r2SCAN+D3 run on orthorhombic CaCl2 (space group Pnnm) finished: theoretical band gap = 6.07 eV [observed: band gap 10.5 eV (single crystal, XPS and quantum yield)]
r2SCAN+D3 run on cubic KMnF3 finished: theoretical band gap = 3.31 eV
PBE+U run on spinel ZnCr2Se4 finished: theoretical band gap = 0.27 eV [observed: optical gap 1.28 eV (at room temperature, by optical measurement, on a single crystal)]
HSE06 run on wolframite-type MnWO4, structure from r2SCAN with a Hubbard U correction finished: theoretical band gap = 3.36 eV
r2SCAN0 run on RbPb2Cl5 (space group P21/c), on the r2SCAN+rVV10 structure finished: theoretical band gap = 5.58 eV [observed: band gap 4.83 eV (monoclinic)]
HSE06+D3 run on β-K2SO4-type Tl2SeO4 (remark: D3 may have made this false) finished: theoretical band gap = 4.92 eV
HISS run on orthorhombic SiSe2, geometry: r2SCAN-rVV10 finished: theoretical band gap = 3.01 eV [observed: SiSe2 (phase not stated): band gap 2.4 eV]
r2SCAN run on chalcopyrite ZnSnAs2 finished: theoretical band gap = 0.33 eV [observed: band gap 0.75 eV]